{"compound": "rhombohedral RbLaTl2Br6", "space_group": "R3", "method": "SevenNet-l3i5 (machine-learned potential)", "elastic stiffness c44 [GPa]": 4.77, "Poisson's ratio (Hill)": 0.390}
{"compound": "rhombohedral Cd4HgSe5", "space_group": "R3m", "method": "PBEsol", "elastic stiffness c44 [GPa]": 12.98, "Poisson's ratio (Hill)": 0.369, "speed of sound (longitudinal, polycrystalline) [km s⁻¹]": 3.439, "transverse sound velocity v_t of the polycrystalline aggregate [km s⁻¹]": 1.568, "elastic Debye temperature θ_D [K]": 172.5}
{"compound": "tetragonal SrMnPdAs2", "space_group": "I-4m2", "method": "MACE-MPA-0 (machine-learned potential)", "remark": "doubtful: it relaxed to a cell whose proportions differ from the given one's by over 8%", "elastic stiffness c44 [GPa]": 20.49, "Poisson's ratio (Hill)": 0.327, "speed of sound (longitudinal, polycrystalline) [km s⁻¹]": 3.611, "transverse sound velocity v_t of the polycrystalline aggregate [km s⁻¹]": 1.830, "elastic Debye temperature θ_D [K]": 220.8}
{"compound": "ZnHg3S4", "space_group": "P63mc", "method": "MACE-MPA-0 (machine-learned potential)", "elastic stiffness c44 [GPa]": 14.90, "highest Γ-point phonon frequency of the simulation cell [1/cm]": 280.0, "energy relative to the composition-weighted average of ZnS and HgS in their P63mc forms [meV/atom]": 8.873, "Poisson's ratio (Hill)": 0.349, "speed of sound (longitudinal, polycrystalline) [km s⁻¹]": 3.366, "transverse sound velocity v_t of the polycrystalline aggregate [km s⁻¹]": 1.620}
{"compound": "PbSn4SeTe4", "space_group": "I4/mmm", "method": "PBEsol", "elastic stiffness c44 [GPa]": 14.69, "Poisson's ratio (Hill)": 0.258, "speed of sound (longitudinal, polycrystalline) [km s⁻¹]": 3.509, "transverse sound velocity v_t of the polycrystalline aggregate [km s⁻¹]": 2.004, "elastic Debye temperature θ_D [K]": 212.1, "lab value": "Pb0.2Sn0.8Se0.2Te0.8 (alloy, Fm-3m): Debye temperature 190.5 K (from elastic constants, from measured sound speeds)"}
{"compound": "cubic MgLaCuZn", "space_group": "F-43m", "method": "PBEsol", "elastic stiffness c44 [GPa]": 25.66, "Poisson's ratio (Hill)": 0.320, "speed of sound (longitudinal, polycrystalline) [km s⁻¹]": 4.059, "transverse sound velocity v_t of the polycrystalline aggregate [km s⁻¹]": 2.088, "elastic Debye temperature θ_D [K]": 254.9}
{"compound": "AgAlTe2", "space_group": "I-42d", "method": "PBEsol", "elastic stiffness c44 [GPa]": 24.12, "Poisson's ratio (Hill)": 0.342, "speed of sound (longitudinal, polycrystalline) [km s⁻¹]": 3.699, "transverse sound velocity v_t of the polycrystalline aggregate [km s⁻¹]": 1.812, "elastic Debye temperature θ_D [K]": 195.4}
{"compound": "tetragonal BaScAs", "space_group": "P4/nmm", "method": "PET-MAD-S 1.6 (machine-learned potential)", "elastic stiffness c44 [GPa]": 2.99, "Poisson's ratio (Hill)": 0.321, "speed of sound (longitudinal, polycrystalline) [km s⁻¹]": 2.987, "transverse sound velocity v_t of the polycrystalline aggregate [km s⁻¹]": 1.532, "elastic Debye temperature θ_D [K]": 159.5}
{"compound": "tetragonal PtIn5", "space_group": "I4/mcm", "method": "PET-MAD-S 1.6 (machine-learned potential)", "elastic stiffness c44 [GPa]": 14.83, "Poisson's ratio (Hill)": 0.356, "speed of sound (longitudinal, polycrystalline) [km s⁻¹]": 3.156, "transverse sound velocity v_t of the polycrystalline aggregate [km s⁻¹]": 1.493, "elastic Debye temperature θ_D [K]": 175.6}
{"compound": "trigonal silver aluminum sulfide", "space_group": "P3m1", "method": "PET-OMAD-S (machine-learned potential)", "elastic stiffness c44 [GPa]": 14.83, "Poisson's ratio (Hill)": 0.363, "speed of sound (longitudinal, polycrystalline) [km s⁻¹]": 5.091, "transverse sound velocity v_t of the polycrystalline aggregate [km s⁻¹]": 2.361, "elastic Debye temperature θ_D [K]": 302.8}
{"compound": "tetragonal Fe4Pt5", "space_group": "I4/mmm", "method": "PBEsol", "elastic stiffness c44 [GPa]": 103.0, "maximum site-projected spin moment [μB]": 2.887}
{"compound": "tetragonal Ir2Co3", "space_group": "I4/mmm", "method": "PET-OMat-S (machine-learned potential)", "elastic stiffness c44 [GPa]": 177.5, "Poisson's ratio (Hill)": 0.247, "speed of sound (longitudinal, polycrystalline) [km s⁻¹]": 5.196, "transverse sound velocity v_t of the polycrystalline aggregate [km s⁻¹]": 3.010, "elastic Debye temperature θ_D [K]": 429.1}